[ensemble Monte Carlo (on r2SCAN's valleys corrected by HSE06)] tetragonal AgCa2GaTe4 (space group I-42m) (remark: with the atoms held under strain): mean electron velocity over the first 50 nm of travel (E = 20 kV/cm) = 0.54 10⁷ cm/s, electron drift velocity at 20 kV/cm = 0.607 10⁷ cm/s
[a learned potential, harmonic, on a structure that the potential relaxed and DFT didn't] orthorhombic GeY2 (space group Cmcm): frequency of the softest zone-centre optic mode with a machine-learning interatomic potential (negative when imaginary) = 73 cm⁻¹, ML-potential frequency of the top Gamma-point phonon excluding the LO shift = 227 cm⁻¹, lowest vibrational wavenumber among modes that double the unit cell (machine-learned force field, negative when imaginary) = 25 cm⁻¹, imaginary soft-mode frequency from an ML potential (most negative value, 0 if none) = 0 cm⁻¹, maximum phonon frequency (machine-learning potential) = 232 cm⁻¹, average phonon frequency from a machine-learning interatomic potential = 133 cm⁻¹
[r2SCAN meta-GGA] tetragonal Au3Pd (space group I4/mmm): volume per atom = 16.8 Å3/atom
[r2SCAN meta-GGA] monoclinic CoFe3Ga (space group Cm): formation energy from the elements = -0.12 eV atom⁻¹
[r2SCAN, with independent particles] tetragonal Ag2In (space group P4_2/mnm): imaginary refractive index k of the film at 365 nm = 2.96, n_film(365 nm) = 0.78
[HSE06+D3] orthorhombic ordered Sb2Te1.5S1.5 (space group Pmc2_1): volume per atom = 26.4 Å3/atom
[r2SCAN meta-GGA] (111)-oriented monoclinic perovskite bismuth scandate surface: surface formation energy = 0.76 J/m^2
[r2SCAN meta-GGA] (110)-oriented tetragonal Ba4SbSn surface (space group I4mm): surface formation energy = 0.29 J/m^2
[r2SCAN meta-GGA] orthorhombic Ac3S4 (space group Cmmm): modulus of rigidity = 26 GPa, Young's modulus of elasticity = 66 GPa
[r2SCAN meta-GGA] zircon-type ScVO4 (space group I41/amd), (100) surface: surface formation energy = 0.60 J/m^2
[r2SCAN meta-GGA] tetragonal magnesium antimonate (space group P4_2/mnm), gap: HSE06, wavelength: 589, thickness: 500: calculated Kane energy at the minimum direct band gap = 0.00 eV
[r2SCAN meta-GGA] AgInSeS (space group I212121): r2SCAN electron-phonon coupling constant λ at a doping of 0.1 holes per atom = 0.52, ω_log (r2SCAN, 0.1 holes/atom) = 7.3 meV, anisotropic Tc at a doping of 0.1 holes per atom (r2SCAN) = 1.1 K, superconducting Tc at 0.1 holes/atom (r2SCAN) = 1.0 K
[r2SCAN+rVV10] tetragonal ordered Hg0.2Cd0.8O (space group I4/m): T_vis (daylight, 10 nm thick film) = 67 %, negative of the ratio of the real to the imaginary part of the permittivity at 633 nm = 0.00, spectral reflectance at 633 nm = 24 %, polarised reflectance contrast ΔR at 633 nm = 1 points
[PBEsol, with HSE06's band energies] trigonal AgLuTe2 (space group P3m1), carriers: holes: acoustic-phonon contribution to the hole resistivity, to the nearest 5% = 0.00 %, valence-band DOS mass m*_DOS based on HSE06 band energies = 0.30 m_0
[HSE06 hybrid DFT] tetragonal Ag2BeS4Si (space group I-4): HSE06 Fermi surface complexity factor for electrons = 1, smallest principal electron effective mass (HSE06) = 0.29 m_0, largest principal electron effective mass (HSE06) = 0.30 m_0, minimum vertical separation between the two lowest conduction bands near the CBM (HSE06) = 0.04 eV, assured electron complexity factor (HSE06) = 1, assured electron density-of-states effective mass (HSE06) = 0.29 m_0
[r2SCAN meta-GGA] orthorhombic AlSSm2 (space group Cmcm): modulus of rigidity = 28 GPa, Young's modulus of elasticity = 74 GPa
[HSE06 hybrid DFT] gallium nitride, temperature: 300: lattice thermal conductivity along the most conductive direction at room temperature from the Boltzmann transport equation with HSE06 = 237.38 W/(m·K), average isotopically pure lattice thermal conductivity at room temperature (BTE, HSE06) = 320.43 W/(m·K), proportion of heat-carrying phonon scattering due to 4-phonon interactions at room temperature (Peierls-Boltzmann equation, HSE06 hybrid functional) = 5.5 %, cutoff MFP giving half of the total lattice thermal conductivity at room temperature by the BTE with the HSE06 hybrid functional = 354.1 nm, lattice thermal conductivity κa at room temperature (Boltzmann transport, HSE06 hybrid functional) = 237.38 W/(m·K), b-axis lattice thermal conductivity at room temperature (HSE06, phonon BTE) = 237.38 W/(m·K) [measured: thermal conductivity = 2 W/(cm K) (single crystal, 1e+18 carriers per cm³, in the basal plane, 298 K, n-type, laser flash)]
[derived from AMSET without the carriers' screening of phonons (r2SCAN's bands fitted to HSE06's, with spin-orbit coupling), and from the phonons' Boltzmann equation (r2SCAN+rVV10)] orthorhombic CdMg2Se2Te (space group Cmc2_1): peak p-type ZT at 900 K with the lattice thermal conductivity scaled from 300 K = 0.241
[r2SCAN meta-GGA] (011)-oriented orthorhombic Ag6Ca3In5 surface (space group Immm): surface formation energy = 0.71 J/m^2
[r2SCAN meta-GGA] hexagonal CuLaMg (space group P-62m): room-temperature resistivity = 87.0 μΩ·cm
[r2SCAN+rVV10] Ge2TeS (space group Pm), (012) surface: surface formation energy = 0.40 J/m^2
[r2SCAN meta-GGA] TiRu3C (space group Pm-3m): total magnetic moment per atom = 0.00 Bohr magnetons per atom
[a Pourbaix diagram (r2SCAN, with tabulated energies of ions and oxides)] monoclinic Sc2Si4Ti3 (space group P2_1/c), pH: 7: energy above the Pourbaix hull at pH = 7 and E = 1.23 V = 8.33 eV atom⁻¹, proportion of atoms other than O and H forming aqueous or gaseous species at 1.23 V and pH 7 = 39 %, volume of O-bearing solid corrosion products normalized to the volume of material consumed (pH 7, 1.23 V) = 1.2
[HSE06 hybrid DFT] monoclinic BiIO3Te (space group P2_1/c): calculated VBM–CBM gap = 3.30 eV